Cd4MnS5 (R3m) by r²SCAN => formation energy -0.86 eV per atom
Cu2SnSe2S (Cmc21) by r²SCAN => shear modulus 26 GPa, Young's modulus 69.5 GPa
6H-BaFeO₃ (101̄2) surface by r²SCAN => surface energy 1.07 J/m²
Li₅GaF₈ (No. 65) by r²SCAN => volume 9.7 Å³ per atom
CdZn₄Se₄S (No. 44) by a photovoltaic cell's simulation (drift-diffusion, with HSE06's gap and AMSET on r2SCAN's bands) => cell efficiency under the lamp 11.8 %, fill factor under the lamp 83 %, short-circuit current per watt under the lamp 114 mA/W, open-circuit voltage under the lamp 1.25 V
Ba2H3Br (P-3m1) by r²SCAN => density 4.53 g/cm³, energy above competing phases -2 meV/atom, cohesive energy 3.23 eV/atom
CaPbF₆ (No. 225) by r²SCAN => shear modulus 22 GPa, Young's modulus 59 GPa
CaZn₁₀Al₂ (No. 69) by r²SCAN => formation energy -0.14 eV per atom
MnSb2O6 (P321) by PBEsol+DMFT at 600 K => magnetic ions' share of the states at the poorer edge of the gap by DMFT, taken as 0 if there is no gap or a wide band sets it 0.00 %
Ga₂AlAsTe₃ (No. 8) by r2SCAN+rVV10 => volume 28.4 Å³ per atom
Bi₃In₂Se₇I (No. 62) by r2SCAN+rVV10 => formation energy -0.55 eV per atom
CaLaC (No. 12) by r²SCAN => shear modulus 10 GPa, Young's modulus 26 GPa
Ta₄N₅ (130) surface (No. 87) by r²SCAN => surface energy 1.57 J/m²
VPt₄ (No. 65) by r²SCAN => bulk modulus 254 GPa
MgHg₂Se₃ (No. 44) by r2SCAN+rVV10 => net magnetic moment 0.00 μB per atom
SrNiTeO₆ (No. 149) by HSE06 => formation energy -1.49 eV per atom
CaLa2Bi2 (P4/mbm), (110) surface by r²SCAN => surface energy 0.74 J/m²
NaDy₃S₄ (No. 221) by r²SCAN => formation energy -2.22 eV per atom
MnCo₂Ga₄ (0001) surface (No. 166) by r²SCAN => surface energy 1.57 J/m²
Li₂BaSe₂ (No. 139) by HSE06 => calculated band gap 2.59 eV
wurtzite GaN (P63mc) by HSE06 => calculated least direct gap 3.20 eV, calculated band gap with spin-orbit coupling 3.19 eV [experimental value: band gap = 3.4 eV (bulk), band gap = 3.44 eV (wurtzite, 300 K)]
Cr₃BO₆ (No. 62) by HSE06 => volume 9.1 Å³ per atom [experimental value: volume = 9.14 Å³/atom (diffraction)]
Sc5Se2 (C2/c), (111) surface by r²SCAN => surface energy 1.06 J/m²
Ti₃Zn₂N (211) surface (No. 213) by r²SCAN => work function 3.58 eV